crystal; space group; case; functional; remark; result; measured
NaLiSeS; P3m1; -; DFT (PBE); -; average volume per atom 21.4 Å^3/atom; -
Ge2SSe; Pmc2_1; 2D sheet, 2 ML; rVV10; doubtful; ionization potential 4.81 eV; Ge2SSe (alloy, Pnma): ionisation energy 5.6 eV (XPS)
silicon dioxide; Pna2_1; neutral H at an interstitial site, periodic cell with 24 atoms; DFT (r2SCAN); -; "calculated widest band gap in the vicinity of the Fermi level 4.154 eV; calculated HOMO-LUMO energy gap ΔEHL 4.154 eV"; undoped SiO2 (phase not stated): band gap 9.0 eV (300 K)
platinum bismuth antimonide (Pt2Bi3Sb); R-3; (0001)-oriented surface, 4.0 Å thick film; DFT (r2SCAN); doubtful; electronic DOS in a window of about ±0.2 eV centered on the Fermi energy 0.317 states/eV per atom; -
wurtzite zinc telluride; -; (11-20)-oriented surface, 6.4 Å thick film; PET-MAD-S 1.6 (machine-learned potential); -; E_surf 0.34 J/m²; ZnTe (F-43m): surface energy 0.56 J/m² ((110) face, fracture energy, fracture experiments)
BaO6SnSrTi; Pmmm; -; DFT (r2SCAN); doubtful: it includes the strain energy of another functional's geometry; formation energy -2.97 eV per atom; -
sodium niobium oxide; R3c; -; DFT (PBEsol); -; calculated VBM–CBM gap 2.67 eV; NaNbO3 (Pbcm): band gap 3.4 eV (approximate typical value)
gallium aluminum phosphide (GaAl4P5); Imm2; neutral antisite P on the Al sublattice (site 2 of 2), 30-site supercell, all Δμ = 0 relative to the elemental phases; PET-OMat-S (machine-learned potential); -; ΔEf 2.89 eV; -
FePtNi2; P-6m2; (11-20) surface, 6.6 Å film; DFT (PBE); -; vacuum work function 4.61 eV; -
magnesium zinc oxide (Mg3ZnO4); Cmmm; neutral Zn vacancy, periodic cell with 32 atoms; DFT (PBEsol); -; "calculated widest band gap in the vicinity of the Fermi level 3.551 eV; calculated HOMO-LUMO energy gap ΔEHL 0.000 eV"; -
tin platinum selenide (SnPtSe4); C2/m; 2D sheet, 1 layer thick; PBE+D3(BJ); -; ionization potential 5.42 eV; -
LuBa2Cu3O6; P4/mmm; -; DFT (r2SCAN); -; "a 3.823 Å; lattice constant c 11.93 Å"; a = 3.84, c = 11.841 Å (diffraction)